First-principles data

formula  space group  system  theory  energy of formation [eV per atom]  experiment
WOBr2  C2/m  -  optB86b-vdW  -1.1  WOBr2 (phase not stated): formation enthalpy = -557.3 kJ/mol (single crystal)
monoclinic Zn2BiNa3O6  No. 12  -  HSE06  -1.4  -
tetragonal SrH2F4  No. 123  -  r²SCAN  -2.8  -
antifluorite Be2B  No. 225  -  r²SCAN  0.1  formation enthalpy = -16.7 kcal/mol (298 K)
rhombohedral CsICl2  No. 166  -  PBE  -1.2  formation enthalpy = -511 kJ/mol (powder, reaction calorimetry with aqueous silver nitrate)
tetragonal AlNaSiO4  No. 82  -  PBEsol  -2.8  AlNaSiO4 (nepheline, P63): formation enthalpy = -2090.4 kJ/mol (298 K)
orthorhombic Nb2BiNaO7  No. 19  -  HSE06  -2.3  -
rhombohedral AcLi2RbF6  No. 155  no spin  r²SCAN  -3.6  -
orthorhombic FeLa2N3  No. 71  -  r²SCAN  -1.2  -
KPaO3  Pm-3m  -  r2SCAN+rVV10  -3.4  -
cubic Al2HgS4  No. 227  -  HSE06  -1.0  -
orthorhombic ZrCuLiS3  No. 63  -  r2SCAN+rVV10  -1.4  -
orthorhombic CuCsO2  No. 71  -  r2SCAN+rVV10  -1.2  -
orthorhombic PbAg2Ra2  No. 71  -  r2SCAN+rVV10  -0.4  -
orthorhombic Bi2Te3  No. 71  -  r2SCAN+rVV10  -0.2  Bi2Te3 (R-3m): formation enthalpy = -77.4 kJ/mol (298 K)
monoclinic WNbO2F6  No. 8  -  r2SCAN+rVV10  -2.9  -
tetragonal Ti2ZnCaO6  No. 105  -  r²SCAN  -3.0  -
Mg3Pd2Au2H2  I4/mmm  -  r²SCAN  -0.4  -
monoclinic InOCl2  No. 12  -  rev-vdW-DF2  -0.9  -
monoclinic NaScC2N4  No. 10  -  r2SCAN+rVV10  -0.8  -
orthorhombic Pd3La2Ge5  No. 72  -  r²SCAN  -0.8  -
orthorhombic Pd3Ba2Ge5  No. 72  -  r²SCAN  -0.6  -
PbBrCl  P3m1  -  rev-vdW-DF2  -1.1  -
La3BeCl3  Pm-3m  -  r2SCAN+rVV10  -1.7  -